Computed values

When zinc-blende TiC (F-43m) is calculated with SevenNet-l3i5 (machine-learned potential), the volume is 13.2 Å^3/atom. Measurements on TiC (Fm-3m) find a volume of 10.13 Å³/atom (diffraction). We ran RPBE on Bi1 Sn1 (Cmce) (uniaxial strain ε = -0.75% along [010]) and found that its volume is 31.9 Å^3/atom. When Sb2STe2 (Cm) (at 6 GPa) is calculated with r2SCAN+D3(BJ), the volume is 26.1 Å^3/atom. When Al1 Ga2 In2 N5 (Imm2) is calculated with GGA-PBE, the volume is 13.1 Å^3/atom. When Ga1 In1 Se1 Te1 (R3m) is calculated with PBE+D3(BJ), the volume is 29.6 Å^3/atom. When Hf3 N8 Si3 (R3) is calculated with GGA-PBEsol, the volume is 11.6 Å^3/atom. We ran PET-MAD-S 1.6 (machine-learned potential) on W2Mo (P-3m1) (+1.5% biaxial strain in the (0001) plane) and found that its volume is 16.2 Å^3/atom. When Al2 Ga1 In1 Sb4 (P4̄m2) is calculated with GGA-PBE, the volume is 31.6 Å^3/atom. When S1 Se3 W2 (P3m1) (uniaxial strain ε = -0.5% along [11̄00]) is calculated with GFN1-xTB (tight binding), the volume is 18.3 Å^3/atom. We ran PET-MAD-S 1.6 (machine-learned potential) on Fe1 La1 Si1 (P4/nmm) and found that its volume is 20.6 Å^3/atom. We ran GGA-PBEsol on C2 Co6 Mg1 Ti1 (P4/mmm) (uniaxial strain ε = -2% along [100]) and found that its volume is 10.2 Å^3/atom. When Mo2 S1 Se3 (Pmn2₁) is calculated with r2SCAN+D3(BJ), the volume is 19.8 Å^3/atom. When Fe3 Li4 Ni1 O8 (R3̄m) ((0001) in-plane biaxial strain of -2.4%) is calculated with GGA-PBEsol, the volume is 7.8 Å^3/atom. We ran PET-OMat-S (machine-learned potential) on Ge3 Hf3 N8 (R3) and found that its volume is 13.6 Å^3/atom. When cubic PbTiO₃ (at a pressure of 8 GPa) is calculated with PET-MAD-S 1.6+D3(BJ) (machine-learned potential), the volume is 11.6 Å^3/atom. As measured, PbTiO3 (P4mm) at ambient pressure has a volume of 12.67 Å³/atom (158 K, diffraction). We ran PW91 on Ga1 Li3 Pb1 Te4 (P4̄3m) and found that its volume is 32.0 Å^3/atom. We ran LAK on α-Mg₃Sb₂ ((101̄0) in-plane biaxial strain of -3%) and found that its volume is 26.0 Å^3/atom. When unstrained Mg3Sb2 (P-3m1) is measured, the volume is 26.18 Å³/atom (diffraction). When RuCo2PdSi8 (Pmmm) (at 16 GPa) is calculated with GGA-PBE, the volume is 13.0 Å^3/atom. We ran DFT-LDA on C1 Ge1 Si2 (P6̄m2) and found that its volume is 19.2 Å^3/atom. When Nb1 Sb1 Te4 (P6̄m2) (at a pressure of 2 GPa) is calculated with PBE+D3(BJ), the volume is 26.2 Å^3/atom. We ran r2SCAN meta-GGA on Hf1 N4 Nb2 Ta1 (P3m1) (P3m1 atomic arrangement with 10% mixed pairs) and found that its volume is 10.9 Å^3/atom. When C40 TaGe₂ (uniaxial strain ε = +3% along [0001]) is calculated with optB88-vdW, the volume is 17.0 Å^3/atom. In the lab, unstrained TaGe2 (P6222) shows a volume of 15.79 Å³/atom (diffraction). We ran GGA-PBEsol on TaNb4VN6 (P4/mmm) (at 2.5 GPa) and found that its volume is 10.1 Å^3/atom. We ran GGA-PBE on Al2In2BiAs2Sb (Pmm2) (-2% uniaxial strain along [010]) and found that its volume is 30.2 Å^3/atom. We ran MACE-MPA-0 (machine-learned potential) on Ge1 Hf1 Mg4 O8 (P3m1) and found that its volume is 11.9 Å^3/atom. When Hf1 O8 Ti1 Zr2 (I4̄) (uniaxial strain ε = +1% along [001]) is calculated with GGA-PBEsol, the volume is 10.9 Å^3/atom. When Br2 Cl2 Na1 Sb1 (Pm) ((100) in-plane biaxial strain of +2%) is calculated with PBE+D3(BJ), the volume is 30.2 Å^3/atom. When B2 La1 Sc1 Te6 (R3̄) is calculated with MACE-MPA-0 (machine-learned potential) (remark: doubtful: it relaxed to a cell whose proportions differ from the given one's by over 8%), the volume is 32.8 Å^3/atom. When rocksalt PbSe is calculated with GGA-PBEsol, the volume is 28.4 Å^3/atom. Experimentally, it has a volume of 28.45 Å³/atom (120 K, diffraction). When Ga1 In3 O6 (R3) ((0001) in-plane biaxial strain of +1%) is calculated with MACE-MPA-0 (machine-learned potential), the volume is 12.5 Å^3/atom. We ran PET-MAD-S 1.6 (machine-learned potential) on lithium niobate-type ZnGeO₃ ((0001) in-plane biaxial strain of +1%) and found that its volume is 9.6 Å^3/atom. We ran r2SCAN+D4 on Mg2 O3 Zn1 (P3̄m1) ((0001) in-plane biaxial strain of +1.2%) and found that its volume is 9.5 Å^3/atom.